First-principles data

Formula, Symmetry, System, Functional, Remark, Result, observed
tetragonal Ti4NbMo5, P4/mmm, -, r2SCAN, -, volume 15.9 Å³ per atom, -
tetragonal CoCu3Al4, P4/mmm, -, r2SCAN, -, lattice constant a 2.896 Å; lattice constant c 11.94 Å; density 5.928 g/cm³; mean distance to the nearest neighbour 2.515 Å, -
tetragonal W3NP, I4/mcm, -, r2SCAN, -, calculated band gap 0.00 eV, -
AuSe2Br6, P-1, at 3 GPa, rev-vdW-DF2, -, volume 26.6 Å³ per atom, -
orthorhombic tridymite (silica), C222_1, strained +5.4% in shear between [001] and [100], BKS (force field), -, energy relative to the unstrained cell 3.772 meV/atom; shear stress 1.527 GPa, -
rhombohedral RuZrNbN2, R3m, -, PET-OMat-S (machine-learned potential), -, bulk modulus 238 GPa, -
cubic Pb2AlNbO6, Fm-3m, -, MS2, -, calculated band gap 2.52 eV, -
C4H6I2N2Zn, Cmcm, at 2 GPa, r2SCAN+D3(BJ), -, lowest optical phonon at the zone centre (negative if imaginary) -222.8 cm⁻¹, -
tetragonal PbTaNO2, P4mm, -, TASK, doubtful, mean electron effective mass 0.58 electron masses, -
MnB4, Pnnm, -, r2SCAN, -, volume 7.2 Å³ per atom, MnB4 (C2/m): volume = 7.33 Å³/atom (diffraction)
ScSiO, R-3m, on the lattice of YSiO, mBJ, -, mean electron effective mass 0.91 electron masses, -
Nb6AlGa, Amm2, -, LDA, -, density of states within about 0.2 eV of the Fermi level 0.615 states/eV per atom, -